Simulation summary

Ia-3 phase of In2O3 in which tungsten substitutes for 6.25% of the indium atoms (1.9×10²¹ dopants per cm³), ordered neutral dopants, site CN = 6 (O neighbors), undoped-host lattice (r2SCAN), site sym. 2, w/o SOC by TASK on r2SCAN geometries (remark: not checked against measurements; another form is close in energy, and other methods may prefer it; the mass is rough, as the band is strongly mixed) → band velocity at the Fermi surface normalized to the undoped band's (corrected for the dopant array's band folding) 0.85
CaPdSi (P21/c), r2SCAN-relaxed structure, b < a < c by r²SCAN → resistivity × mean free path (constant MFP, based on direction-averaged conductivity) 26.3 ×10⁻¹⁶ Ω m²
CH3 adsorbed on Sc/Si-terminated ScSi(010) (axes c < a < b) by rev-vdW-DF2 (remark: this method missed its lab check on binding energies; the program warned about an electronic state) → adsorption Gibbs free energy ΔG_ads(T, p) at T = 200 °C and p = 10 Pa, harmonic approximation -1.16 eV, adsorption Gibbs free energy ΔG_ads(T, p) at T = 300 °C and p = 10 Pa, harmonic approximation -0.93 eV, adsorption Gibbs free energy ΔG_ads(T, p) at T = 400 °C and p = 10 Pa, harmonic approximation -0.71 eV
amorphous In-Zn oxide (In:Zn = 1:3), O vacancy (charge +1; the missing O was bonded to 1 In and 3 Zn; nearest metals Zn at 1.9 Å, Zn at 2.0 Å, Zn at 2.1 Å, In at 2.2 Å and Zn at 3.1 Å) by HSE (remark: not checked against measurements; a learned potential made the glass; it may ionize in a larger cell) → energy with respect to the mean of the two adjacent charge states (positive means this state is never stable) 1.40 eV
amorphous In-Ga-Zn oxide (In:Ga:Zn = 2:1:1), O atom (bonded to 2 In and 2 Zn; 2.50 Å from the defect) at an O vacancy holding one H (charge +1; as H on metal; the missing O was bonded to 1 In, 1 Ga and 2 Zn; nearest metals In at 1.9 Å, Zn at 2.0 Å, Zn at 2.1 Å, Ga at 2.2 Å and Ga at 3.6 Å) by r²SCAN (remark: such values missed their lab check; a learned potential made the glass) → C_Q (e²qQ/h) of ¹⁷O 3.73 MHz, asymmetry parameter η of the electric field gradient tensor 0.42
gaseous Fe(Me-amd)3, Me-amd: N,N'-dimethylacetamidinato by PBE0-D3(BJ) (remark: a ground state's spin is unsure) → shortest Fe-N bond length (center to ligand) 2.086 Å, maximum Fe-N distance between the central atom and its ligands 2.092 Å, q_IAO of the central Fe 1.72 e, central-atom Fe charge from Bader charge analysis 1.81 e
Pt2Si (diplatinum silicide) (I4/mmm), randomly placed Pt atoms on Si sites, 18% of Si sites, equivalent to 6.1 per 100 total lattice sites by GGA-PBEsol (remark: even the perfect host changes shape in PBEsol, so it may not keep this structure; a cell changed shape, which a film might not allow) → typical Si–Si nearest-neighbor distance 3.93 Å, typical distance d(Si–Pt) to the closest Pt atom 2.39 Å, typical Pt–Pt nearest-neighbor distance 2.67 Å
electron-impact polar dissociation of TaS gas to S⁻ + Ta⁺ by B2GP-PLYP-D3(BJ)//ωB97X-D3(BJ) (remark: not checked against measurements; a ground state's spin is unsure; an atom's spin-orbit lowering may be too small) → minimum energy thermochemically required for the reaction at 0 K 11.18 eV
Ta (tantalum) (Im-3m), free-standing 0.23 nm thick (110) film, thickness of 1 atomic plane by PBEsol + non-self-consistent spin-orbit coupling on rescaled r2SCAN geometries → g(EF), electronic density of states per atom at the Fermi level 1.67 states/(eV atom)
3-atom Ag cluster adsorbed on H-passivated Si(100)-2×1, one H bonded to every dimer atom, putative global minimum, unreacted with the surface by rev-vdW-DF2 (remark: the same calculation in r2SCAN+rVV10 missed its lab check) → energy gain per atom on clustering of isolated adatoms (positive if clustering is favourable) 0.42 eV, detachment energy of one atom to an isolated adatom 0.45 eV, formation energy per atom relative to the bulk metal 1.35 eV, per-atom atomisation energy of the adsorbed cluster into gas-phase atoms, leaving the clean slab 1.42 eV
θ-Al2O3 (C2/m), vacancy of Al, charge +2, spin 3/2, on the Al site with 4 O at a mean 1.77 Å, about C1 symmetry, nucleus: Al with 6 O at 1.85 to 2.00 Å, 1.9 Å from the atom with the most spin, mean of 2 alike by r2SCAN on HSE06 geometries (remark: a lower, rearranged state exists; the state is in doubt; the ground state is unsure) → quadrupole coupling constant CQ(²⁷Al) 3.33 MHz, Voronoi spin population of the atom -0.007 electrons
Na2AuSn3 (P63/mmc) by r²SCAN → length of lattice vector a 9.668 Å, lattice parameter c 7.578 Å [experimental value: a = 9.585, c = 7.516 Å (single crystal, single-crystal X-ray diffraction)]
free-standing Hf0.5Zr0.5O2 slab (parent phase: monoclinic P21/c, orientation: (011), cation layers: 8), alternating Hf and Zr planes, 5 H2O adsorbed per 38 Å² cell on each surface by r2SCAN+rVV10 (remark: not checked against measurements) → mean bond distance from surface OH to its 3 neighbouring cations 2.26 Å, average Bader charge of surface OH bonded to 3 cations -0.70 e, mean q_Bader of H2O at the surface (cation coordination number 0) -0.02 e, ⟨M–H2O⟩ bond length for surface H2O on 1 metal center 2.28 Å, average Bader charge of surface H2O bonded to 1 cation -0.01 e
isolated slab with 8 metal-atom layers built from bulk P42/nmc HfO2 in the (112) orientation, indexed with a = 3.6 Å, b = 3.6 Å, c = 5.2 Å, slab cell relaxed in plane, per-area values normalized to the as-cut area, no adsorbates by r2SCAN+rVV10 (remark: not checked against measurements; the film left that phase as it relaxed, and what it became depends on the search) → lower principal in-plane strain from the bulk's lattice (positive if tensile) -7.70 %, higher principal in-plane strain from the bulk's lattice (positive if tensile) 2.61 %, energy gained by relaxing the in-plane lattice 156.0 meV per cation
H-covered Ru(0001) (θ = 1 ML, fcc sites), C atom (in C6H19N2Si, which has no bond to the surface; bonded to 3 H and N; C-N 1.46 Å) of reacted SiMe2(NMe2)2 (turned into C6H19N2Si (with H from the slab, with no bond to the surface)), coverage 0.99 × 10¹⁴ cm⁻² by r2SCAN on r2SCAN+rVV10 geometries (remark: other products may be lower) → Bader charge on C in the ground state 0.38 e
N(CH3)2(a) → CH3NCH2(a) + H(a) on TiN(100)-N/Ti by rev-vdW-DF2 (remark: this method missed its lab check; the saddle has no imaginary mode on a rigid slab; the top lies below the separated reactants or products) → activation energy (Ea) relative to the adsorbed reactant state 0.98 eV
SiO2 on Si(001) (model 2), Si atom (bonded to 1 H at 1.60 Å and 3 Si at 2.33 to 2.34 Å; bonded to the added H; 8.1 Å into the Si from the interface) at interstitial H (charge +1; 7.3 Å into the Si from the interface) in a stack by HSE (remark: one small model of the interface) → ground-state intrinsic atomic orbital (IAO) charge on the silicon atom 0.22 e
zinc-blende AlP (F-43m), Mo on Al's site, charge +1, 2 unpaired electrons, no free-carrier scattering, 1e20 defects/cm³ by HSE06 (partly with r2SCAN force constants) + T-matrix and Boltzmann transport (remark: the same calculation in r2SCAN missed its lab check on dopants that give free carriers; the defect's scattering is probably a little low; leaves out scattering by the defect's spin or reorientation) → mean phonon-defect scattering rate τ⁻¹ at a frequency of 1 THz 0.31 ns⁻¹, mean phonon-defect scattering rate τ⁻¹ at a frequency of 1.5 THz 2.2 ns⁻¹, mean phonon-defect scattering rate τ⁻¹ at a frequency of 2 THz 13 ns⁻¹, mean phonon-defect scattering rate τ⁻¹ at a frequency of 3 THz 210 ns⁻¹, mean phonon-defect scattering rate τ⁻¹ at a frequency of 4 THz 87 ns⁻¹, mean phonon-defect scattering rate τ⁻¹ at a frequency of 6 THz 71 ns⁻¹
two-atom system of uncharged Kr and Ta in free space, pair energy minus the sum of the isolated-atom energies, lowest state found by scalar-relativistic LDA (remark: not checked against measurements; lacks spin-orbit coupling, which matters here) → V(r = 1.8 Å) 7.793 eV, V(r = 2 Å) 3.099 eV, V(r = 2.2 Å) 1.085 eV, V(r = 2.4 Å) 0.287 eV, V(r = 2.6 Å) -0.001 eV, V(r = 2.8 Å) -0.098 eV
the aqueous cleavage of the Si-O bond of Si(OH)2F-OSi(OH)3 (a cluster model of SiO2) by water (helped by ethylenediamine), 3 further explicit waters, etchant at 1 mol/L, associative path by LC-ωPBE-D3(BJ)/SMD//B3LYP-D4 (remark: this method missed its lab check) → reactant-complex free energy at 25 °C, referenced to the free reactants -24.8 kJ/mol, relative Gibbs energy of TS1 (Si-O bond forming and H transfer, 25 °C, separated reactants taken as zero) 14.3 kJ/mol, relative Gibbs energy of the intermediate adduct (25 °C, separated reactants taken as zero) -19.1 kJ/mol, G_rel of transition state 2 (H transfer and Si–O bond rupture, 25 °C, zero at the isolated reactants) 21.1 kJ/mol, Gibbs free energy change from the separated reactants to the product complex at 25 °C -8.2 kJ/mol
rutile cell of 12 TiO2 formula units with 2 Ti replaced with Er and 1 O atom removed, lowest-energy ordering sampled, stress-free Pm structure by r2SCAN+rVV10 (remark: not checked against measurements; the rutile cell can't hold a distortion that may lower it; its symmetry isn't settled) → mean Er–X distance (X = bonded atom) 2.204 Å, smallest nearest-neighbor distance around Er 2.166 Å, CN_eff(Er) 6, maximum deviation of erbium from its ideal crystallographic position 0.16 Å, mean Ti–X distance (X = bonded atom) 1.918 Å, smallest nearest-neighbor distance around Ti 1.740 Å
gaseous TiCl2(NMe2), name: dichloro(dimethylamido)titanium by binary-encounter-Bethe (BEB) theory on Hartree-Fock orbitals with an ωB97M-V threshold (remark: not checked against measurements; its ionization threshold is unsure; Hartree-Fock's electronic state may differ from DFT's) → total ionization cross section at an incident electron energy of 50 eV 15.6 Å², total ionization cross section at an incident electron energy of 70 eV 16.6 Å², total ionization cross section at an incident electron energy of 100 eV 16.2 Å², total ionization cross section at an incident electron energy of 200 eV 12.9 Å², total ionization cross section at an incident electron energy of 500 eV 7.62 Å², total ionization cross section at an incident electron energy of 1000 eV 4.63 Å²
elementary step *SiClN(C(CH3)(NCH(CH3)2))(CH(CH3)2) → *SiN(C(CH3)(NCH(CH3)2))(CH(CH3)2) + *Cl on the Co/Si termination of CoSi(100) by harmonic transition-state theory on RPBE//rev-vdW-DF2 → log10(k1/s⁻¹), forward step, T = 200 °C 11.7, log10(k1/s⁻¹), forward step, T = 300 °C 12.0, log10(k1/s⁻¹), forward step, T = 400 °C 12.2, log10 of the reverse rate constant in s⁻¹ at 300 °C, per site at unit coverages 10.5
non-crystalline InGaZnO4 formed by cooling at 270 kelvin per picosecond, O atom (bonded to 1 In, 1 Ga and 1 Zn at 1.87 to 2.11 Å), sample 5, generated by quenching, no defect introduced by r²SCAN (remark: such values missed their lab check; a learned potential made the glass) → C_Q (e²qQ/h) of ¹⁷O 6.32 MHz, asymmetry parameter η of the electric field gradient tensor 0.40
amorphous In-Ga-Zn oxide (In:Ga:Zn = 3:1:2), Zn atom (bonded to 4 O at 1.94 to 1.99 Å), defect-free, quenched sample 4 by LAK on r2SCAN geometries (remark: such values missed their lab check; a learned potential made the glass) → electric quadrupole interaction constant C_Q(⁶⁷Zn) 11.7 MHz
Ga,Sc-codoped polar orthorhombic (Pca2_1) ZrO2 with Ga on 3.12% and Sc on 3.12% of the cation sites and compensating vacancies on 1.56% of the O sites, fully relaxed, one Zr30GaScO63 SQS, uniform switching through the tetragonal P4_2/nmc structure by GGA-PBEsol (remark: the same calculation in r2SCAN+rVV10 missed its lab check; real films switch at far lower fields) → ideal coercive field from the steepest point of the switching energy profile, forward 7.2 MV/cm, backward intrinsic coercive field (maximum-slope estimate from the switching path) 5.1 MV/cm
two-atom system of uncharged Sn and Cs in free space, lowest-energy state found, zero impact parameter, as a function of c.m. collision energy by scalar-relativistic Hartree-Fock (remark: not checked against measurements) → distance of closest approach r0 at E = 1 eV 2.679 Å, distance of closest approach r0 at E = 3 eV 2.430 Å, distance of closest approach r0 at E = 10 eV 2.022 Å, distance of closest approach r0 at E = 30 eV 1.671 Å, distance of closest approach r0 at E = 100 eV 1.306 Å, distance of closest approach r0 at E = 300 eV 1.020 Å
bare Mo(110) slab, Cl atom (bonded to 3 Mo of the surface) of reacted MoO2Cl2 (split into ClMo (on Mo), 2 × O (on Mo) and Cl (on Mo)), coverage 0.89 × 10¹⁴ cm⁻² by r2SCAN on r2SCAN+rVV10 geometries (remark: other products may be lower) → Bader charge on Cl in the ground state -0.61 e, net Bader charge of the core-ionized chlorine atom, core-hole charge included -0.10 e, increase in the adsorbate's Bader electron population with the core hole (an overestimate of the charge transfer) 0.55
AlN(0001), with three F for every four top Al atoms, etch step *AlF + *N + HF(g) + H2O(g) → *AlF-F + *N-H + H2O(g) (HF splitting its H-F bond over AlF and N, with H2O as the proton's relay), initial N–Al bond lengths of 1.91, 1.93, 1.94 and 1.95 Å for one N at the site, 1.00 nm² cell by RPBE//r2SCAN+rVV10 (remark: not checked against measurements; a higher saddle may lie on the way; a lower path may exist; other bonds change too; the polar slab has an unscreened field; the saddle covers only a later part of the step) → activation energy Ea with respect to the adsorbed reactant state 2.58 eV, barrier height relative to the separated reactants 0.09 eV
monoclinic (P21/c) Hf0.5Zr0.5O2 with La on 6.25% of the cation sites and compensating vacancies on 1.56% of the O sites, clamped to the polar phase's (001) plane at -3% biaxial strain, in its own lowest orientation, one quasi-random Hf15Zr15La2O63 cell by r2SCAN+rVV10 → CN_eff(O) 3.3, average length of bonds to O 2.112 Å
gas-phase reaction Co(iPr-dad)2 → Co(CH3CH(CH3)NCHCHNH)(iPr-dad) + CH3CHCH2, iPr-dad: 1,4-diisopropyl-1,4-diazabutadiene by ωB97M(2)//PBE0-D3(BJ) (remark: not checked against measurements) → ΔrH(298 K) 90.6 kJ/mol
CaAg (Cmcm), single-crystalline, specularity parameter p = 0, average over crystal orientations by RPBE + a Boltzmann size-effect model (remark: not checked against measurements; its bulk resistivity comes from a calculation that missed its lab check) → square-wire resistivity at 295 K and 5 nm linewidth 43.7 μΩ cm, square-wire resistivity at 295 K and 10 nm linewidth 27.4 μΩ cm, square-wire resistivity at 295 K and 20 nm linewidth 19.0 μΩ cm, square-wire resistivity at 295 K and 50 nm linewidth 13.9 μΩ cm